AlMgNiPt (F-43m)
functional: PBEsol
volume: 13.7 Å³/atom

N2Ru2TiV (Imm2)
functional: PET-OMAD-S (machine-learned potential)
volume: 11.0 Å³/atom

MgO4Zn3 (Pmmm)
functional: r2SCAN
volume: 9.7 Å³/atom

Se (Cmcm)
functional: HSE06+D3
volume: 31.1 Å³/atom
experiment: Se (P21/c): volume = 28.47 Å³/atom (173 K, diffraction)

C2HfTi3 (Pm)
functional: LDA
volume: 13.3 Å³/atom

AgGe2Li3O6 (P21)
functional: HSE06
volume: 12.0 Å³/atom

Mg3BN3 (P63/mmc)
functional: HSE06
volume: 12.4 Å³/atom
experiment: volume = 12.46 Å³/atom (diffraction)

CoCu5 (Cmmm)
functional: PBEsol
volume: 11.2 Å³/atom